EAM (force field) predicts that Ni3PtAl8 [Pm-3m] has an average volume per atom of 17.0 Å3/atom.
PET-OMAD-S (machine-learned potential) gives LiIrIn2 [Fm-3m] an average volume per atom of 16.7 Å3/atom. In experiments on it, the volume is 16.88 Å³/atom (diffraction).
optB88-vdW predicts that PtIr2Cu3 [P-6m2] (+2.25% biaxial strain in the (0001) plane) has an average volume per atom of 14.1 Å3/atom.
DFT-HSE06 gives TaIrNi [Imm2] an average volume per atom of 14.2 Å3/atom.